{"formula": "ZnIn₂Te₄", "sg": "I4̄2m, tetragonal", "xc": "r2SCAN shifted to the HSE06 gap with spin–orbit coupling", "calculated onset above band gap [eV]": 0.16, "onset of direct absorption at 10 per μm [eV]": 2.30, "direct absorption at 589 nm [per μm]": 5.8, "efficiency of an ideal solar cell 0.5 μm thick by direct absorption [%]": 28.1}
{"formula": "Cs₃Pm₃NpS₈", "sg": "R3̄m, rhombohedral", "xc": "r2SCAN+rVV10", "electrons per atom (filled shells, S 3p)": 4.8, "band centre from the valence band top (filled shells, S 3p) [eV]": -1.91}
{"formula": "La3RhSn", "sg": "Amm2", "xc": "r²SCAN", "plasma frequency [eV]": 1.42, "rms Fermi velocity [×10⁵ m/s]": 2.17, "resistivity times mean free path [×10⁻¹⁶ Ω m²]": 59.2, "lowest plasma frequency [eV]": 1.24, "highest plasma frequency [eV]": 1.54, "resistivity times mean free path along best axis [×10⁻¹⁶ Ω m²]": 52.8}
{"formula": "Rb₂KPuCl₆", "sg": "P2₁/c, monoclinic", "xc": "HSE06", "calculated band gap [eV]": 3.7}
{"formula": "Y6Bi3SbAs2", "sg": "C2/m", "xc": "r2SCAN+rVV10", "formation energy [eV/atom]": -1.4}
{"formula": "Sc₃AgZn₂", "sg": "P4/mmm, tetragonal", "xc": "r²SCAN", "mean Bader basin volume (Sc) [Å³]": 12.3, "mean Bader basin volume (Ag) [Å³]": 27.5, "mean Bader basin volume (Zn) [Å³]": 24.7}
{"formula": "Co₂NiIrAl₄", "sg": "R3̄m, rhombohedral", "xc": "r²SCAN", "plasma frequency [eV]": 4.13, "rms Fermi velocity [×10⁵ m/s]": 6.24, "resistivity times mean free path [×10⁻¹⁶ Ω m²]": 18.8, "lowest plasma frequency [eV]": 3.70, "highest plasma frequency [eV]": 4.33, "resistivity times mean free path along best axis [×10⁻¹⁶ Ω m²]": 17.1}
{"formula": "Ba₂BiSb₂", "sg": "P4/mbm, tetragonal", "xc": "r2SCAN+rVV10", "volume [Å³/atom]": 36, "measured": "Ba2BiSb2 (Immm): volume = 36.55 Å³/atom (293 K, diffraction)"}
{"formula": "Pd₂Cu₅Au₂", "sg": "C2/m, monoclinic", "xc": "r²SCAN", "states at the Fermi level [per eV per atom]": 0.29}
{"formula": "CaHfTaIr₂", "sg": "I4̄m2, tetragonal", "xc": "r²SCAN", "wavelength (dip in reflectance) [nm]": 460, "reflectance (dip in reflectance) [%]": 36}
{"formula": "CeEu2Si4", "sg": "Immm", "xc": "r²SCAN", "volume [Å³/atom]": 23}
{"formula": "Pa(HPO3)2", "sg": "P-3m1", "xc": "r2SCAN+rVV10", "magnetisation [T]": 0.077}
{"formula": "BaCaAl4O8", "sg": "P-31m", "xc": "r²SCAN", "bulk over shear modulus": 1.86, "longitudinal sound speed [km/s]": 7.12, "transverse sound speed [km/s]": 3.99, "mean sound speed [km/s]": 4.44, "Debye temperature [K]": 565, "minimum lattice thermal conductivity [W/(m K)]": 1.5}
{"formula": "Y₂Ni₃PdGa₄", "sg": "P4̄m2, tetragonal", "xc": "r²SCAN", "interband ε2 (0.5 eV)": 92, "interband ε2 (0.75 eV)": 62, "interband ε2 (1 eV)": 42, "interband ε2 (1.25 eV)": 24, "interband ε2 (1.5 eV)": 16, "interband ε2 (2 eV)": 13}
{"formula": "C₈H₆AgF₆N₄P", "sg": "Fdd2, orthorhombic", "xc": "r2SCAN+rVV10", "formation energy [eV/atom]": -0.8}
{"formula": "FrNbO₃", "sg": "P1̄, triclinic", "xc": "r²SCAN", "mean Bader charge (Fr) [e]": 0.90, "mean Bader charge (Nb) [e]": 2.79, "mean Bader charge (O) [e]": -1.23}
{"formula": "ScRhAu", "sg": "P6₃/mmc, hexagonal", "xc": "r²SCAN", "nearest neighbours (Sc–Rh) [Å]": 2.65, "nearest neighbours (Au–Au) [Å]": 2.75}
{"formula": "alpha-BaV₂(P₂O₇)₂", "xc": "r2SCAN+U", "electron density of states mass [m_e]": 13, "effective density of conduction states at 300 K [per cm³]": 1.1e+21, "distance to the next conduction band of its spin [eV]": 0.19, "distance to the conduction bottom of the other spin [eV]": 0.01, "hole mass [m_e]": 14, "hole density of states mass [m_e]": 8.6}
{"formula": "ScCo2Ga", "sg": "P4/mmm", "xc": "r²SCAN", "formation energy [eV/atom]": -0.3}
{"formula": "SrCuZn₂Ga", "sg": "Imm2, orthorhombic", "xc": "r²SCAN", "field gradient Vzz (Sr) [×10²¹ V/m²]": 1.98, "field gradient's asymmetry (Sr)": 0.28, "quadrupole coupling size (Sr) [MHz]": 14.6, "highest NQR line (Sr) [MHz]": 2.42, "field gradient Vzz (Cu) [×10²¹ V/m²]": 1.56, "field gradient's asymmetry (Cu)": 0.01}
{"formula": "Ir₄InB₄", "sg": "P4₂/n, tetragonal", "xc": "r²SCAN", "colour CIELAB (L*)": 74, "colour CIELAB (a*)": 0.00, "colour CIELAB (b*)": 0.00, "colour CIELAB (C*)": 0.00}
{"formula": "Sr₂Ir₄Sn₃Sb", "sg": "P4̄m2, tetragonal", "xc": "r²SCAN", "reflectance (450 nm) [%]": 42, "reflectance (550 nm) [%]": 52, "reflectance (633 nm) [%]": 61, "reflectance (650 nm) [%]": 62}
{"formula": "La2RhGa4Sn2", "sg": "I4/mmm", "xc": "r²SCAN", "mean Bader charge (La) [e]": 1.35, "mean Bader charge (Rh) [e]": -0.79, "mean Bader charge (Ga) [e]": -0.27, "mean Bader charge (Sn) [e]": -0.42}
{"formula": "Ba5Pt2In", "sg": "Immm", "xc": "r²SCAN", "absorption of a small sphere in water (400 to 700 nm) [μm²/μm³]": 30, "absorption of a small sphere in water (700 to 1350 nm) [μm²/μm³]": 9.4}